| Crystal | Space group | System | observed | Method | Remark | Result |
|---|---|---|---|---|---|---|
| Zn5S2SeTe2 | I-4m2 | - | - | PBE+D3(BJ) | - | calculated E_gap 0.9 eV |
| hcp Ru | P63/mmc | - | volume 13.55 Å³/atom (diffraction) | GFN1-xTB (tight binding) | - | V/N 14 Å3/atom |
| TaMo3S8 | P-6m2 | -0.5% biaxial strain in the (0001) plane | - | r2SCAN+D3(BJ) | - | density of states N(E) averaged over approximately E_F ± 0.4 eV 0.164 states/eV per atom; energy difference ΔE with respect to the unstrained lattice 0.785 meV/atom; average in-plane stress (tensile positive) -1.444 GPa |
| rock-salt HfC | Fm-3m | - | shear modulus 179 GPa (ceramic, 298 K, self-bonded sintered compact), Young's modulus 460 GPa, C11 500 GPa, C12 114 GPa (B1 NaCl, 298 K), C44 180 GPa (B1 NaCl, 298 K) | PBEsol | - | density of states N(E) averaged over approximately E_F ± 0.2 eV 0.144 states/eV per atom; G_VRH 193.8 GPa; Hill Young's modulus E_H 464.2 GPa; elastic stiffness constant C11 555.1 GPa; elastic stiffness constant C12 105.8 GPa; elastic stiffness constant C44 175.6 GPa |
| Sr2LaFeO6 | R-3, rhombohedral | - | - | PET-OMat-S (machine-learned potential) | - | V/N 14 Å3/atom |
| Cs3RbPt2Cl12 | P-4m2 | - | - | HSE06 | - | calculated E_gap 3.4 eV |
| Zr3TiSe8 | Amm2 | - | - | SevenNet-l3i5 (machine-learned potential) | doubtful: it relaxed to a cell whose proportions differ from the given one's by over 8%; without LO-TO splitting | highest optical phonon frequency at Γ 296 1/cm |
| LiFeS2O8 | C2/m | at 2 GPa | - | PBE | - | magnetic moment per atom 0.4 μB per atom |
| hexagonal InFeO3 | P6_3/mmc, hexagonal | - | - | PBE | - | spin polarization around the Fermi energy 33.37 %; largest atomic spin magnetic moment 3.750 Bohr magnetons |
| Pb2SnHfO6 | R3m, rhombohedral | - | - | PBE | - | V/N 14 Å3/atom |
| SnWO5 | Pm, monoclinic | - | - | PET-OMat-S (machine-learned potential) | - | V/N 14 Å3/atom |
| Ba3NiTa2O9 | P-3m1, trigonal | - | - | PBEsol | - | E_form -2.8 eV atom⁻¹ |